First-principles data

1. NaAlSe2 (I-42d), +1.6% uniaxial strain along [110], other dimensions held: SCAN+rVV10 calculated minimum direct energy gap 3.195 eV
2. cubic TaSn2AlO6 (Fm-3m): r²SCAN E_f -2.30 eV/atom
3. hexagonal close-packed Nb: LDA (VWN) D(E) averaged from about 0.2 eV below to about 0.2 eV above E_F 1.411 states/eV per atom, mean Fermi speed 4.745 10⁵ m/s
4. monoclinic AlGaIn2Sb2As2 (Cm), +1.6% uniaxial strain along [001]: PBEsol energy relative to the unstrained structure 1.607 meV/atom, uniaxial stress σ (positive in tension) 1.159 GPa
5. hexagonal PdGe (P63/mmc): mBEEF calculated band gap E_g 0.00 eV
6. monoclinic ordered MnSi0.5Ge0.5 (P21): r²SCAN Mn-site bond length averaged over the 13 nearest neighbours 2.666 Å
7. rhombohedral Zn7S2Te5 (R3m): MACE-MPA-0 (machine-learned potential) lowest optical-branch frequency at the BZ center (negative for an imaginary mode) 23.51 cm⁻¹
8. AgCNSe (Pnnm), -2.4% biaxial strain in the (010) plane: PBEsol average volume per atom 21.0 Å3/atom
9. YSc2AlC (P4/mmm): r2SCAN-L D(E) averaged from about 0.2 eV below to about 0.2 eV above E_F 0.213 states/eV per atom
10. spinel Ni3Se4, +1.5% biaxial strain in the (001) plane, other dimensions held: HSE06 D(E) averaged from about 0.4 eV below to about 0.4 eV above E_F 0.435 states/eV per atom, energy relative to the unstrained structure 5.488 meV/atom, average in-plane stress (tensile positive) 3.308 GPa
11. rhombohedral SnInAlMgO6 (R3): MVS (remark: doubtful) directionally averaged hole effective mass (harmonic mean) 1.773 m_e
12. monoclinic ZrHfZn2N4 (P2/m): PET-MAD-S 1.6 (machine-learned potential) average volume per atom 11.1 Å3/atom
13. tetragonal CuCrNb4B4 (P4/m): MACE-MPA-0 (machine-learned potential) bulk modulus 273 GPa
14. monoclinic Sn3SSeTe (C2/m), C2 order with 57% unlike pairs: optB88-vdW (remark: doubtful: the cell's symmetry or starting geometry may have kept it from a lower structure) E_f -0.43 eV/atom
15. Rb2SBr4 (I4/mmm): MACE-MPA-0+D3(BJ) (machine-learned potential) E_f -1.28 eV/atom
16. α-quartz SiO2: rev-vdW-DF2 average volume per atom 12.4 Å3/atom; vs expt.: volume 12.58 Å³/atom (diffraction)